Simulation summary

| Compound | Symmetry | System | Functional | Remark | Result | experiment |
|---|---|---|---|---|---|---|
| S4 Ta1 W1 | - | two-dimensional crystal | DFT-PBE | doubtful: the cell and its end members may not have kept one structure | alloy formation energy referenced to the corresponding TaS2 and WS2 sheets 11.86 meV atom⁻¹ | - |
| 6H-silicon carbide | #186 | neutral O at an interstitial site (O_i), 48-atom simulation cell | DFT-PBEsol | - | greatest distance moved by any host atom 0.470 angstrom | - |
| titanium monosilicide(100) slab | #65 | slab thickness = 5.4 Å | DFT-PBEsol | - | density of states within about 0.2 eV of the Fermi energy 0.891 states/eV per atom | - |
| Hf3CN2 | P-3m1 | (10-10) surface, 5.6 Å film | DFT-PBE | - | specific surface energy 2.70 J/m2 | - |
| Ba1 Hf2 Se12 Sr1 | - | two-dimensional crystal | PET-OMat-S (machine-learned potential) | - | formation energy -0.85 eV per atom | - |
| beta-silicon nitride(0001) slab | - | slab thickness = 4.4 Å | PET-MAD-S 1.6 (machine-learned potential) | - | specific surface energy 3.12 J/m2 | Si3N4 (phase not stated): mean surface energy 1.8 J/m² (clean powder surface) |
| Cd1 Mg1 O4 Zn2 | #121 | - | WC | - | formation energy -1.67 eV per atom | - |
| rock salt zinc oxide(001) slab | - | slab thickness = 6.4 Å | PET-OMAD-S (machine-learned potential) | - | specific surface energy 0.70 J/m2 | - |
| 2H-niobium diselenide | - | two-dimensional crystal, layer number N = 1 | r2SCAN+D3(BJ) | - | energy of cleavage 0.46 J/m2 | - |
| Ge1 O6 Sn1 Zn2 | #146 | neutral antisite Ge on the Zn sublattice (Ge_Zn) (site 2 of 2), 40-atom cell, μ_i = μ_i(pure element) | PBE+rVV10L | doubtful: it includes the strain energy of another functional's geometry | formation energy 1.90 eV | - |
| Al2 B2 Ba1 O7 | #155 | - | DFT-HSE06 | - | computed E_g 6.29 eV | optical gap 6.19 eV |
| Au1 Co1 Si2 | #31 | - | DFT-PBEsol | - | lattice parameter along the a axis 3.476 angstrom; b-axis lattice constant 5.432 angstrom; cell parameter along the c axis 5.852 angstrom | - |
| molybdenum(VI) oxide-II | #11 | - | DFT-PBEsol | doubtful | hole conductivity effective mass (directional harmonic mean) 1.728 m_e | - |
| HgSbSe2S | - | sheet | PET-OMat-S (machine-learned potential) | - | alloy formation energy referenced to the corresponding HgSbS3 and HgSbSe3 sheets 2.272 meV atom⁻¹ | - |
| NbNiAl2 | I-4m2 | (100) surface, 5.7 Å film | DFT-PBEsol | doubtful: it includes the strain energy of another functional's geometry | specific surface energy 2.10 J/m2 | - |
| CsCl-type ruthenium aluminide(110) slab | - | slab thickness = 6.3 Å | PET-MAD-S 1.6 (machine-learned potential) | - | specific surface energy 2.45 J/m2 | - |